Simulation summary

| Compound | Space group | Method | Theoretical E_gap [eV] | measured |
|---|---|---|---|---|
| monoclinic brownmillerite Ca2Co2O5 | #13 | HSE06 hybrid DFT | 2.3 | - |
| Ba2UO2(PO4)2 | #12 | HSE06 hybrid DFT | 4.2 | - |
| kalicinite (potassium hydrogen carbonate) | - | HSE06 hybrid DFT | 7.2 | - |
| Na3Rh3SnO8 | R-3m | HSE06 hybrid DFT | 3.1 | - |
| ordered Hf0.5Ti0.5SiAs | #99 | r2SCAN meta-GGA | 0.0 | - |
| Rb2KAu3As2 | #166 | HSE06 hybrid DFT | 1.7 | - |
| PtSbS | #198 | HSE06 hybrid DFT | 0.0 | band gap 0 eV (a metal, no gap) |
| ScRuPtAl | F-43m | r2SCAN meta-GGA | 0.0 | - |
| Sr2MgCu4Ge3 | #115 | r2SCAN meta-GGA | 0.0 | - |
| SrPtGeO5 | C2/c | HSE06 hybrid DFT | 1.8 | - |
| K2Ac2Hf3O10 | #139 | HSE06 hybrid DFT | 5.3 | - |
| CsCu2BrCl2 | #11 | r²SCAN+rVV10 | 2.1 | - |